Computed values

In experiments on KSbS2 (C2/c), the band gap is 1.67 eV (polycrystal, 300 K, database entry flagged as not calculated). According to GW (G0W0@r²SCAN), KSbS2 (P21/c) (start: r²SCAN) has a calculated band gap of 3.0 eV.
According to QSGW, RbTlBi2S4 (P2/m) has a calculated band gap of 1.8 eV.
Experiment gives CdSnO3 (Pnma) an optical gap of 3.0 eV (at an unstated temperature). According to HSE06 hybrid DFT, rhombohedral CdSnO3 (cadmium metastannate) (R3c, rhombohedral) has a calculated band gap of 2.5 eV.
According to r2SCAN meta-GGA, monoclinic Nd4Ti7O20 (P2/c, monoclinic) (remark: 4f levels left out) has a calculated band gap of 2.8 eV.
According to r²SCAN+rVV10, monoclinic AlCl3 (aluminum chloride) (C2/m, monoclinic) has a calculated band gap of 5.8 eV.
At the HSE06 hybrid DFT level, triclinic PdMo2O7 (P1, triclinic) shows a calculated band gap of 3.2 eV.
At the DFT (PBEsol) level, trigonal Ba2MgMoN4 (P3_121, trigonal) shows a calculated band gap of 2.3 eV.
According to GW (G0W0@r²SCAN), chalcopyrite CaGeN2 has a calculated band gap of 4.3 eV.